First-principles data

compound  space group  system  theory  remark  result  observed
Hg3In2S6  P3m1  +3% uniaxial strain along [11-20]  rev-vdW-DF2  -  mean atomic volume 25.5 Å3/atom  -
VSn3S7Se  P3m1  -  r²SCAN  -  N(E) within ~0.4 eV of EF 0.266 states/eV per atom; spin polarization near the Fermi level 77.68 %; highest spin moment of any atom 1.420 μB  -
Au₄C₂Ge  R3m  -  SCAN  -  N(E) within ~0.2 eV of EF 0.405 states/eV per atom  -
Ge3Si11  Imm2  -  PBEsol  -  a-axis length 3.876 Å; length of lattice vector b 3.876 Å; lattice constant c 38.31 Å; density ρ 3.040 g/cm^3; average nearest-neighbor distance 2.367 Å; minimum first-shell distance around Si 2.358 Å  -
HfNbO₄  P4̄m2  -2% biaxial strain in the (001) plane  PBE  -  a-axis length 3.507 Å; lattice constant c 5.206 Å; density ρ 8.699 g/cm^3; average nearest-neighbor distance 2.030 Å; minimum first-shell distance around O 2.021 Å; maximum distance from O to its first-shell neighbors 2.040 Å  -
SnPtS4  Imma  -  HSE06@PBE  -  calculated bandgap 1.58 eV  -
YGa₂InN₄  Pmm2  on the lattice of YSc2InN4  PBE  -  average nearest-neighbor distance 2.250 Å; average distance from the Ga site to its 6 nearest neighbors 2.271 Å  -
SiC  P3m1  +2.4% biaxial strain in the (10-10) plane  GFN1-xTB (tight binding)  -  calculated direct band gap 2.862 eV  unstrained SiC (3C, F-43m): smallest direct gap 6.0 eV (298 K)
GeSi3O8  P3  -4.5% uniaxial strain along [1-100], other dimensions held  PBE  doubtful  directionally averaged hole effective mass (harmonic mean) 2.889 m₀  -
KPtS6I  P-31m  -  PET-OMat-S (machine-learned potential)  -  E_f 0.12 eV atom⁻¹  -
CrFeAs  P6̄2m  -  PBE  not the ground state  density ρ 7.806 g/cm^3; average nearest-neighbor distance 2.391 Å; a-axis length 6.058 Å; lattice constant c 3.670 Å; average distance from the Fe site to its 4 nearest neighbors 2.347 Å  a = 6.068, c = 3.657 Å (powder)
PdNi₃  Fm3̄m  at 12 GPa  PBE  -  mean atomic volume 11.5 Å3/atom  -
Nb3Sn  Pm-3m  -  PBE  -  N(E) within ~0.2 eV of EF 1.042 states/eV per atom  -
InGaSe₂  -  2D sheet  optB86b-vdW  doubtful  VBM depth below vacuum 6.00 eV  -
CsNaPb₂Cl₆  P4/mmm  -  PET-OMat-S+D3(BJ) (machine-learned potential)  -  B0 20 GPa  -
BiAs₃Se₂Te₄  -  2D sheet, on the lattice of BiSb3Se2Te4  PBE  doubtful  E_vac − E_CBM 4.97 eV  -